Simulation summary

When Cu7Zn (space group #225) is calculated with GFN1-xTB (tight binding), the cell volume per atom is 14 A^3/atom.
We ran GFN1-xTB (tight binding) on As2Ga5P3 (space group #5) (-2% biaxial strain in the (010) plane) and found that its cell volume per atom is 23 A^3/atom.
When Au2CuSn (space group #225) is calculated with r2SCAN, the cell volume per atom is 18 A^3/atom.
When Al3Cu2Ni2 (space group #107) (+1.2% biaxial strain in the (001) plane) is calculated with HSE06, the cell volume per atom is 12 A^3/atom.
We ran HSE06 on Ag2ZnSiTe4 (space group I-4) and found that its cell volume per atom is 30 A^3/atom.
When Zn6SnSiNF (space group F-43m) is calculated with HSE06, the cell volume per atom is 16 A^3/atom.
We ran HSE06+D3(BJ) on C7H3F2Sb (space group #11) and found that its cell volume per atom is 13 A^3/atom.
We ran PET-MAD-S 1.6 (machine-learned potential) on CaF6In (space group #225) and found that its cell volume per atom is 20 A^3/atom.
We ran HSE06 on Fe5NiPt4 (space group #123) (-0.75% uniaxial strain along [001]) and found that its cell volume per atom is 14 A^3/atom.
When Ca2CoPO6 (space group Fm-3m) is calculated with MS-B86bl, the cell volume per atom is 10 A^3/atom.
We ran MACE-MPA-0 (machine-learned potential) on Ti2Cr (space group I4/mmm) (-3% biaxial strain in the (001) plane) and found that its cell volume per atom is 14 A^3/atom.
We ran PET-OMAD-S (machine-learned potential) on CCa2Fe2Pb2 (space group #12) and found that its cell volume per atom is 20 A^3/atom.
When ScNb2O6 (space group P21) is calculated with PBEsol, the cell volume per atom is 12 A^3/atom.
When CsH4PtRb (space group #119) (+2% uniaxial strain along [100]) is calculated with HSE06, the cell volume per atom is 23 A^3/atom.
We ran r2SCAN on N2WZr (space group #174) (-1% biaxial strain in the (0001) plane) and found that its cell volume per atom is 12 A^3/atom.
We ran PET-OMat-S (machine-learned potential) on B2HfW (space group #38) and found that its cell volume per atom is 12 A^3/atom.
When CoGaMnTi (space group #216) (-0.8% biaxial strain in the (001) plane) is calculated with MACE-MPA-0 (machine-learned potential), the cell volume per atom is 13 A^3/atom.
When Ba3CaO9Pb2 (space group #164) is calculated with PBEsol, the cell volume per atom is 16 A^3/atom.
When C6H4N2O4 (P21/c) at ambient pressure is measured, the volume is 10.37 Å³/atom (90 K, diffraction). We ran rVV10 on C6H4N2O4 (space group P21/c) (at 4.5 GPa) and found that its cell volume per atom is 9 A^3/atom.
We ran PBEsol on BRh4Sc2Zn2 (space group #139) and found that its cell volume per atom is 14 A^3/atom.
We ran PBEsol on FeNi2Se4 (space group #12) (spins parallel) and found that its cell volume per atom is 16 A^3/atom.
When Li3SSe3V (space group #160) is calculated with MS-B86bl, the cell volume per atom is 30 A^3/atom.
When Fe2InSi (space group #123) is calculated with r2SCAN (remark: doubtful: it relaxed to a cell whose proportions differ from the given one's by over 8%), the cell volume per atom is 14 A^3/atom.
We ran PET-MAD-S 1.6 (machine-learned potential) on magnesium hexafluorogermanate (space group #163) and found that its cell volume per atom is 11 A^3/atom.